Calculated properties

According to r²SCAN, the (11-20) surface of R8 Sn (R-3) (7.0 Å film, hydrogen-capped) has a computed smallest direct gap of 1.025 eV. Experiment gives bulk Sn (Fd-3m) a band gap of 0 eV (at an unstated temperature).
At the WC level, rhombohedral Y2ScAlN4 (R-3m) shows a computed E_gap (HOMO-LUMO) of 0.102 eV.